crystal; space group; functional; theoretical band gap E_g [eV]; experimental value
calcite-type indium orthoborate; -; hybrid DFT (HSE06); 4.70; band gap 5.4 eV (powder)
trigonal BaSrMg2Zn2P4; P-3m1; hybrid DFT (HSE06); 1.62; -